Crystal; Symmetry; System; Method; Average volume per atom [Å³/atom]; experimental value
rhombohedral LiNbN2; R-3m, rhombohedral; -; TM; 12.4; -
hexagonal LaAgSb; P63/mmc, hexagonal; -; BEEF-vdW; 27.9; -
cubic perovskite BaBiO3; -; at 4 GPa; PET-MAD-S 1.6 (machine-learned potential); 16.0; BaBiO3 (C2/m) at ambient pressure: volume 16.51 Å³/atom (diffraction)
tetragonal Rb2ScAlF4Cl4; I4/mmm, tetragonal; -; PET-MAD-S 1.6 (machine-learned potential); 21.1; -